* MnIrSn [F-43m]: r2SCAN0 spin moment of Mn 4.28 μB
* iseite (Mn₂Mo₃O₈): r2SCAN+U spin moment of Mn 4.17 μB, spin moment of Mo 0.03 μB [observed: ordered moment 4.2 μB (for Mn, with the two Mn sites' moments constrained to be equal, at 2 K, by neutron diffraction, on a powder)]
* D019 GeMn₃: LDA spin moment of Mn 1.46 μB [observed: ordered moment 2 μB (hexagonal, for Mn, neutron diffraction)]
* manganese tetraboride (MnB₄) [P2₁/c, No. 14]: PBE0 spin moment of Mn 0.85 μB
* manganese(II) aluminate spinel [Fd3̄m, No. 227]: PBEsol spin moment of Mn 3.81 μB [observed: ordered moment 3.7 μB (spinel, for Mn, neutron diffraction)]
* FeB-type MnB [Pnma]: AM05 spin moment of Mn 1.67 μB
* CdCl2-type manganese dichloride: r2SCAN+D4 spin moment of Mn 4.44 μB
* higher manganese silicide Mn₁₅Si₂₆: BLYP spin moment of Mn 0.19 μB
* manganese dibromide (MnBr₂) [P3̄m1, No. 164]: HSE06+D3 (remark: D3 may have made this false) spin moment of Mn 4.54 μB [observed: ordered moment 5 μB (trigonal, for Mn, 1.35 K)]
* tetragonal Mn2Sb [P4/nmm]: r2SCAN spin moment of Mn 4.24 μB [observed: ordered moment 2.1 μB (Cu2Sb type, for Mn, Mn1 site, antiparallel to Mn2)]
* spinel MnCr2S4 [Fd-3m]: r2SCAN+D4 spin moment of Mn 4.11 μB, spin moment of Cr 2.77 μB [observed: ordered moment 4.7 μB (powder, for Mn, 4.2 K, neutron diffraction), ordered moment 3 μB (for Cr, at 4.2 K, by neutron diffraction)]
* β-manganese monosulfide: revPBE+D3 (remark: D3 may have made this false) spin moment of Mn 3.69 μB [observed: ordered moment 5 μB (β, zinc blende, for Mn)]
* Cu₆La₄MnS₁₀ [P1̄, No. 2]: revPBE spin moment of Mn 4.22 μB
* Mn₄Nb₂O₉ [P3̄c1, No. 165]: r2SCANh spin moment of Mn 4.18 μB [observed: ordered moment 5 μB (trigonal, for Mn, 4.2 K)]
* tetragonal spinel trimanganese tetroxide: PBE0 spin moment of Mn 4.05 μB [observed: ordered moment 3.78 μB (hausmannite, for Mn, 29 K, tetrahedral A site)]
* hauerite (MnS2) [Pa-3]: r2SCANh spin moment of Mn 4.39 μB [observed: ordered moment 5 μB (pyrite, for Mn)]